{"formula": "rhombohedral Al4C3", "sg": "R-3m", "xc": "B3LYP", "calculated widest gap near the Fermi level [eV]": 2.881, "calculated gap between filled and empty levels [eV]": 2.881, "experiment": "band gap 2.3 eV (single crystal, optical absorption)"}
{"formula": "ordered Ge1.5Si1.5N4", "sg": "P-6, hexagonal", "case": "neutral vacancy on the Ge sublattice (V(Ge)), 28-atom cell, from the pure elements", "xc": "MACE-MPA-0 (machine-learned potential)", "formation energy [eV]": 9.25}
{"formula": "GaInAl2P3As", "sg": "Cm, monoclinic", "xc": "HSE06+D3(BJ)", "calculated band gap [eV]": 2.11}
{"formula": "delta′-NbN", "xc": "PBEsol", "volume [Å³/atom]": 10.4, "experiment": "volume 10.55 Å³/atom (diffraction)"}
{"formula": "VSe", "sg": "P63/mmc", "case": "(11-20) surface, 3.6 Å film", "xc": "HSE03", "remark": "not the ground state", "net magnetic moment [μB/atom]": 1.50}
{"formula": "YSc2In2N5", "sg": "Imm2", "xc": "PBE", "energy of mixing from Sc3In2N5 and Y3In2N5 in the Immm structure [meV/atom]": 17.08}
{"formula": "Fe3Co2", "case": "(0001) film, about 8 Å thick ({111} on the underlying cubic axes), with Pt for the outermost Co", "xc": "PBEsol", "density of states within about 0.2 eV of the Fermi level [states/eV per atom]": 0.887, "spin polarisation near the Fermi level [%]": -69.42, "largest spin moment on one atom [μB]": 2.834}
{"formula": "tetragonal GaAgS2 (110)", "case": "8.2 Å film", "xc": "vdW-DF", "electron affinity [eV]": 4.19}
{"formula": "MgAl4", "sg": "R-3m", "case": "(10-11) surface, 7.6 Å film", "xc": "LDA", "remark": "doubtful", "density of states within about 0.2 eV of the Fermi level [states/eV per atom]": 0.442}
{"formula": "tin platinum selenide (SnPt2Se6)", "sg": "P-3m1, trigonal", "case": "neutral interstitial O (O(i)), 36-atom cell, from the pure elements", "xc": "MACE-MPA-0 (machine-learned potential)", "remark": "doubtful: it includes the strain energy of another functional's geometry", "formation energy [eV]": -0.18}
{"formula": "C40 Sn2Hf (0001)", "case": "5.1 Å film", "xc": "r2SCAN", "density of states within about 0.2 eV of the Fermi level [states/eV per atom]": 0.735}
{"formula": "hexagonal TaSi2", "xc": "r2SCAN+SOC", "calculated band gap [eV]": 0.00, "experiment": "band gap 0 eV (a metal, no gap)"}
{"formula": "CuPt-type GaAs0.5Sb0.5", "case": "Ge replacing As (Ge(As)), 1 in 7", "xc": "PBE+D3", "remark": "doubtful: it includes the strain energy of another functional's geometry", "substitution energy [eV]": 0.69}
{"formula": "ordered In1.5Al0.5O3", "sg": "R3, rhombohedral", "case": "neutral In-on-Al antisite defect (In(Al)), 40-atom cell, from the pure elements", "xc": "PET-OMat-S (machine-learned potential)", "formation energy [eV]": 3.75}
{"formula": "Mg2SnSiP4", "sg": "I-4", "xc": "PBE+D3", "calculated band gap [eV]": 1.63}
{"formula": "potassium lithium tantalum oxide (KLiTa2O6)", "sg": "Pmm2, orthorhombic", "xc": "HSE03", "calculated band gap [eV]": 3.29}
{"formula": "B4 MgSe (10-10)", "case": "7.3 Å film", "xc": "HSE06@PBE", "calculated band gap [eV]": 3.70, "experiment": "bulk MgSe (zincblende, F-43m): band gap 4.0 eV"}
{"formula": "zirconium molybdenum sulfide (ZrMoS4)", "sg": "P-6m2, hexagonal", "case": "Nb replacing Mo (Nb(Mo)), 11.1% Nb", "xc": "PBE+D3(BJ)", "lattice constant a [Å]": 3.347, "lattice constant c [Å]": 11.97, "mean distance from the doped site to its 6 nearest neighbours [Å]": 2.487, "change in volume per atom [%]": 0.476}
{"formula": "TiNbB4", "sg": "Immm", "xc": "WC", "density of states within about 0.4 eV of the Fermi level [states/eV per atom]": 0.242}
{"formula": "M-TaYO4", "case": "Hf replacing Y (Hf(Y)), 1 in 4", "xc": "PET-OMat-S (machine-learned potential)", "substitution energy [eV]": 1.68}
{"formula": "barium strontium hafnium oxide (BaSrHf2O6)", "sg": "Cmmm, orthorhombic", "xc": "SevenNet-l3i5 (machine-learned potential)", "elastic Debye temperature [K]": 469.9}
{"formula": "Si2GeO6", "sg": "C222", "xc": "PBEsol", "mean electron effective mass [m_e]": 0.54}
{"formula": "L11 PdPt", "sg": "R-3m, rhombohedral", "case": "neutral Pd-on-Pt antisite defect (Pd(Pt)), 32-atom cell, Pd-rich", "xc": "PBE", "remark": "doubtful: it includes the strain energy of another functional's geometry", "formation energy [eV]": 0.01}
{"formula": "Al2NP", "sg": "P3m1, trigonal", "xc": "PBE", "remark": "without LO-TO splitting", "highest zone-center phonon frequency [cm-1]": 636}